At the HSE06+D3(BJ) level, GaS [R-3m, rhombohedral] shows a calculated electronic band gap of 2.42 eV. Measurements on GaS (3-layer polytype, R-3m) find a band gap of 2.55 eV (film, room-temperature photoluminescence).
At the MACE-MPA-0 (machine-learned potential) level, SnNi2O4 [Fd-3m, cubic] (remark: not the ground state) shows a cell volume per atom of 11.4 Å³ per atom.
At the SG4 level, Cd2Ge2AsP3 [C2, monoclinic] (-1% uniaxial deformation along [100]) shows a cell volume per atom of 22.6 Å³ per atom.
According to r2SCAN, Ga4InBAs6 [P3m1, trigonal] has a calculated electronic band gap of 0.00 eV.
At the PBEsol level, BaC2 [C2/m] (on the lattice of CaC2) (remark: doubtful: a control may not isolate what it is meant to, or may not be quite as described) shows a wavenumber of the lowest-lying optical phonon at the Brillouin zone centre (negative if imaginary) of 50.21 1/cm and an average high-frequency dielectric constant of 6.386.
According to r2SCAN, 15R-ZnS (uniaxial ε_[11-20] = +3.6%, ε_⊥ = 0) (remark: without LO-TO splitting) has an ω_max(Γ) of 329 1/cm. When unstrained ZnS (F-43m) is measured, the highest zone-centre phonon is 277 cm⁻¹ (Raman scattering at room temperature).
According to HSE06, SnGe6C [P3m1] has an electronic DOS in a window of about ±0.2 eV centered on the Fermi energy of 0.105 states/eV per atom.
According to r²SCAN+D4, AlAgSiTe4 [I-4, tetragonal] has an electron effective mass m* of 0.46 m_e.
At the RPA@r²SCAN level, wurtzite GaSb shows a formation energy per atom of -0.22 eV atom⁻¹. In experiments on GaSb (F-43m), the formation enthalpy is -9.9 kcal/mol (298 K).
At the SevenNet-l3i5 (machine-learned potential) level, AlIr2Si [Fm-3m, cubic] shows a wavenumber of the lowest-lying optical phonon at the Brillouin zone centre (negative if imaginary) of 84.26 1/cm.
At the sX-LDA level, wurtzite MgTe (under 2 GPa) shows a calculated electronic band gap of 3.30 eV. Measurements on MgTe (β, wurtzite, P63mc) at ambient pressure find a band gap of 3.49 eV (direct).
At the DD-r²SCANH level, SnLi2Cs2O4 [C2/m, monoclinic] shows a calculated direct band gap of 5.798 eV.
According to N12, Cd3BeSe4 [I-42m, tetragonal] has an electron effective mass m* of 0.11 m_e.
According to SOGGA, Ti3Fe3Ir3InGa2 [Imm2] has a formation energy per atom of -0.57 eV atom⁻¹.
At the r2SCAN level, CdPb3Se4 [C2/m, monoclinic] (-2.25% biaxial strain parallel to (010)) (remark: doubtful) shows an average high-frequency dielectric constant of 15.11 and a long-wavelength index of refraction (isotropic average) of 3.887.
At the r2SCAN level, AuAlSe2O8 [C2/m] (remark: doubtful) shows a reciprocal of the direction-averaged inverse hole effective mass of 4.503 m_e.
According to PBEsol, Sc3C [R-3c] has a cell volume per atom of 18.5 Å³ per atom.
According to r2SCAN, CuRu5 [P-62m, hexagonal] (cell parameters taken from Ru5Pt) has a basal-plane ρ_e-ph at 300 K of 37.73 μΩ-cm, a phonon-induced electrical resistivity in the c direction at 300 K of 28.97 μΩ-cm, an electron-phonon interaction constant lambda of 0.517 and a conduction-electron mean free path at 300 K of 3.515 nm.
At the RPA@r²SCAN level, RhIrSrB2 [I-4m2, tetragonal] shows a formation energy per atom of -0.53 eV atom⁻¹.
At the PBEsol level, MoVTi2Si4 [Pmm2, orthorhombic] shows a cell volume per atom of 14.1 Å³ per atom.
According to EAM (force field), Pd4TaW [P4/mmm, tetragonal] (remark: doubtful: it relaxed to a cell whose proportions differ from the given one's by over 8%) has a cell volume per atom of 16.1 Å³ per atom.
According to PBEsol, Mg4Ra2Se5S [C2, monoclinic] has a cell volume per atom of 26.0 Å³ per atom.
According to r2SCAN, white tin (Sn) (+3% uniaxial deformation along [110]) has a unit-cell parameter a of 5.930 Å, a c-axis length of 3.177 Å, a density ρ of 7.064 g/cm3, a ⟨d_NN⟩ of 3.069 Å, a minimum distance from Sn to its nearest neighbors of 3.069 Å and a longest Sn bond length in the first coordination shell of 3.177 Å. As measured, unstrained Sn (body-centred tetragonal, I41/amd) has a density of 7.28 g/cm³. As measured, unstrained Sn (white tin, I41/amd) has a = 5.82, c = 3.17 Å (298 K).
At the HSE06 level, HfBC [P63/mmc, hexagonal] (remark: doubtful: it includes the strain energy of another functional's geometry) shows a formation energy per atom of -0.29 eV atom⁻¹.